{"formula": "NaGaSiO4", "sg": "I-4, #82", "xc": "HSE", "computed Eg (direct) [eV]": 6.288}
{"formula": "Tl2Ga2S3Te", "sg": "P3m1, #156", "case": "1 GPa", "xc": "MGGAC", "computed Eg (direct) [eV]": 0.509}
{"formula": "CsRbSn2F6", "sg": "Amm2, #38", "xc": "TASK", "computed Eg (direct) [eV]": 3.557}
{"formula": "ZnIn3AsTe4", "sg": "P1, #1", "xc": "r²SCAN", "computed Eg (direct) [eV]": 1.113}
{"formula": "BaMgAsBr", "sg": "P4/nmm", "case": "+2% biaxial strain in the (110) plane", "xc": "DD-r2SCANH+SOC", "computed Eg (direct) [eV]": 2.477}
{"formula": "InGaAl2O6", "sg": "R-3, #148", "case": "under uniaxial strain of -0.5% in the [0001] direction", "xc": "LDA", "computed Eg (direct) [eV]": 3.366}
{"formula": "Zn5OSe4", "sg": "I-4m2, #119", "xc": "mTASK", "computed Eg (direct) [eV]": 2.367}
{"formula": "Ag2LaYSe4", "sg": "P2/m", "case": "on the lattice of Na2LaYSe4", "xc": "r2SCAN0", "computed Eg (direct) [eV]": 3.729}
{"formula": "GeSiC2", "sg": "P-4m2, #115", "case": "-1.2% equibiaxial strain in (001)", "xc": "PBE0", "computed Eg (direct) [eV]": 3.550}
{"formula": "NaGaPH", "sg": "P3m1, #156", "xc": "HSE", "computed Eg (direct) [eV]": 3.184}
{"formula": "Ba2TlInBr5Cl", "sg": "P1, #1", "xc": "HSE", "computed Eg (direct) [eV]": 4.373}
{"formula": "Hf4Au4InGa3", "sg": "P-43m, #215", "case": "1 GPa", "xc": "r2SCAN+D3(BJ)", "computed Eg (direct) [eV]": 0.665}
{"formula": "Zn2Ge2P2SbAs", "sg": "P1, #1", "xc": "LDA", "computed Eg (direct) [eV]": 0.312}
{"formula": "RbBiIn2I6", "sg": "R3", "xc": "HISS", "computed Eg (direct) [eV]": 2.755, "G_VRH [GPa]": 1.71, "Hill Young's modulus EH [GPa]": 4.86, "c11 [GPa]": 12.72, "c12 [GPa]": 11.14, "c13 [GPa]": 8.97}
{"formula": "Ca3Al2Te6", "sg": "R3, #146", "case": "(0001)-plane biaxial strain: -3%, cell clamped out of plane", "xc": "HSE", "computed Eg (direct) [eV]": 1.875}
{"formula": "Rb3BAs2", "sg": "C2/c, #15", "case": "under +1.8% shear between [001] and [010]", "xc": "HSE", "computed Eg (direct) [eV]": 2.382}
{"formula": "Li2BaO2", "sg": "P-3m1, #164", "xc": "B3PW91", "computed Eg (direct) [eV]": 5.122}
{"formula": "CdZn2SSe2", "sg": "Cm, #8", "xc": "GGA-PBEsol", "computed Eg (direct) [eV]": 0.997}
{"formula": "InAlN2", "sg": "R-3m, #166", "case": "5 GPa", "xc": "DD-PBE0", "computed Eg (direct) [eV]": 3.566, "experimental value": "Al0.5In0.5N (alloy, wurtzite, P63mc): optical gap = 2.56 eV (film, sputtered on sapphire, degenerate n-type 10^20-10^21 cm-3, Burstein-Moss shifted)"}
{"formula": "TeS2", "sg": "Fdd2, #43", "xc": "GGA-PBEsol", "computed Eg (direct) [eV]": 1.507}
{"formula": "CsAuZnTe2", "sg": "Cmme, #67", "xc": "vdW-DF-cx", "computed Eg (direct) [eV]": 1.981}
{"formula": "InGa2P3", "sg": "Cmc21, #36", "case": "-2.4% equibiaxial strain in (100)", "xc": "DSH", "computed Eg (direct) [eV]": 2.019}
{"formula": "m-ZrO2", "xc": "HSE03", "computed Eg (direct) [eV]": 4.981, "experimental value": "smallest direct gap = 5.3 eV (monoclinic, electron energy loss spectroscopy)"}
{"formula": "Al2BAs3", "sg": "P3m1, #156", "case": "1.5 GPa", "xc": "MN12-SX", "computed Eg (direct) [eV]": 1.271}